calcite-type FeBO3 / GGA-PBEsol / hole mass (harmonic mean over directions) 0.860 m_e / largest spin moment on one atom 3.806 μB [experiment: ordered moment = 4.7 μB (for Fe, at 77 K)]
Ca2V3O8 [C2/m, monoclinic], ε_biax = -0.75% in the (001) plane / HSE / largest spin moment on one atom 0.851 μB / energy relative to the unstrained cell 0.790 meV/atom / mean in-plane stress, positive in tension -1.425 GPa